First-principles data

We ran MACE-MPA-0 (machine-learned potential) on VAlNAs (P3m1) (remark: doubtful: it relaxed to a cell whose proportions differ from the given one's by over 8%) and found that its bulk modulus is 104 GPa. When rocksalt LaSb (Fm3̄m, No. 225) is calculated with MACE-MPA-0 (machine-learned potential), the volume is 35 Å³/atom. When LaSb (Fm-3m) is measured, the volume is 34.35 Å³/atom (diffraction). When Ca2Pd2Mg (Immm) is calculated with PET-OMAD-S (machine-learned potential) (remark: without LO-TO splitting), the highest zone-center phonon is 287 cm-1. When galena (PbS) (Fm-3m) (+3% biaxial strain in the (111) plane, other dimensions held) is calculated with DFT (r2SCAN), the calculated smallest direct gap is 0.858 eV. Measurements on unstrained PbS (rocksalt, Fm-3m) find a smallest direct gap of 0.41 eV (300 K, direct). We ran r²SCAN+SOC on PtCu₂Al (Fm3̄m, No. 225) and found that its density of states within about 0.2 eV of the Fermi level is 0.307 states/eV per atom and its mean Fermi velocity is 10.33 10⁵ m/s. When hcp Re (P63/mmc) is calculated with DFT-PBEsol, the density of states within about 0.2 eV of the Fermi level is 0.783 states/eV per atom, the Drude plasma energy (mean over directions) is 7.729 eV, the Drude plasma energy (in the basal plane) is 7.099 eV, the Drude plasma energy (along c) is 8.854 eV, the resistivity times mean free path, ρλ (mean over directions) is 5.811 10⁻¹⁶ Ω m² and the resistivity times mean free path, ρλ (in the basal plane) is 6.844 10⁻¹⁶ Ω m². We ran DFT-PBEsol on otavite (CdCO₃) (+1.5% uniaxial strain along [0001], other dimensions held) and found that its mean distance to the nearest neighbour is 1.496 Å, its shortest distance from Cd to its first shell of neighbours is 2.307 Å and its longest distance from Cd to its first shell of neighbours is 2.307 Å. We ran DFT-PBEsol on hcp Hf (P63/mmc) and found that its elastic constant C13 is 74.34 GPa, its elastic constant C33 is 210.4 GPa, its elastic constant C44 is 52.06 GPa, its Poisson's ratio (Hill average) is 0.289, its longitudinal speed of sound in a polycrystal is 3.724 km/s and its transverse speed of sound in a polycrystal is 2.029 km/s. Experimentally, it has a C13 of 66.1 GPa (single crystal, 298 K), a C33 of 203.5 GPa (hcp, single crystal, 73 K, contains 4.1 mass% Zr), a C44 of 55.7 GPa (hexagonal, single crystal, 293 K), a Poisson's ratio of 0.28 (Voigt-Reuss-Hill average from elastic constants), a longitudinal speed of sound of 3671 m/s, or 3.671 km/s (hcp, 293 K) and a transverse speed of sound of 2000 m/s (hcp).